Simulation summary

HSE06@PBE run on orthorhombic SnSe (No. 62), 2D slab, 1-layer slab finished: electron affinity = 3.1 eV; vs observed: SnSe (orthorhombic (GeS-type, Pnma)): electron affinity 4.03 eV ((100) face, photoemission plus optical absorption)
PET-OMat-S+D3(BJ) (machine-learned potential) run on Mo2 S3 Se1 (No. 8), 2D slab, layer count 2 finished: cleavage energy = 0.5 J/m2
DFT-r2SCAN run on N2 Ta1 W1 (No. 25), nitrogen-site carbon (next to 6 Ta), substituted fraction x = 1/12 finished: lattice constant a = 2.876 Å, lattice constant b = 8.710 Å, lattice constant c = 5.030 Å, mean distance from the doped site to its 6 nearest neighbours = 2.218 Å, change in volume per atom = 0.341 %
DFT (LDA) run on Ge2 Ir1 Pt1(1 0 0) surface (No. 31), 7.3 Å thick finished: density of states within about 0.2 eV of the Fermi level = 0.567 states/eV per atom
DFT (LDA) run on C2 Ge3 Si3 Sn2 (No. 8), tin-site antimony (4-fold site), substituted fraction x = 1/6 finished: density of states within about 0.4 eV of the Fermi level = 0.214 states/eV per atom
DFT-PBE run on C1 Ge1 Si2 (No. 156), carbon-site phosphorus (site 1 of 2), substituted fraction x = 1/8 finished: density of states within about 0.4 eV of the Fermi level = 0.178 states/eV per atom
DFT-r2SCAN run on SiC (P3m1) finished: theoretical band gap = 0.9 eV; vs observed: SiC (8-layer polytype, P63mc): band gap 2.8 eV (optical)
DFT-HSE06 run on Na2 Nb4 O11 (No. 12) finished: theoretical widest gap near the Fermi level = 4.201 eV, theoretical gap between filled and empty levels = 4.201 eV; vs observed: Na2 Nb4 O11 (C2/c): band gap 3.6 eV (powder)
DFT-HSE06 run on O2 Ti1(101̄1) surface (No. 180), 7.8 Å thick finished: theoretical band gap = 5.1 eV; vs observed: bulk O2 Ti1 (anatase, I41/amd): band gap 3.2 eV (bulk)
PBE+D3(BJ) run on Al5PAs3Sb (R3m), (11-20) surface, 8.1 Å film finished: theoretical smallest direct gap = 1.283 eV
optB88-vdW run on Mo1 O3 (No. 221), molybdenum-site vanadium, substituted fraction x = 1/8 finished: net spin moment of the cell = 0.003 μB, largest spin moment on one atom = 0.000 μB
WC run on Fe2P (P-62m), neutral P vacancy (site 2 of 2), 27-atom cell finished: density of states within about 0.4 eV of the Fermi level = 0.958 states/eV per atom, spin polarisation near the Fermi level = -25.37 %, net spin moment of the cell = 27.66 μB, largest spin moment on one atom = 2.232 μB
MACE-MPA-0 (machine-learned potential) run on CoNiGeSi (P21) finished: lowest optical phonon at the zone centre (negative if imaginary) = 129.3 cm⁻¹
PET-MAD-S 1.6 (machine-learned potential) run on Se1 Te4 Zn5 (No. 82) finished: bulk modulus = 49 GPa
DFT-PBEsol run on C6 Si5 Sn1 (No. 156), neutral silicon vacancy (site 3 of 5), 36-atom host supercell, chemical potentials taken from the elemental phases (remark: doubtful: it includes the strain energy of another functional's geometry) finished: defect formation energy = 7.6 eV
PBE+D3(BJ) run on Br1 Li1, (001)-oriented slab, thickness ≈ 14 Å, Ag substituted for the outermost Li finished: theoretical smallest direct gap = 2.985 eV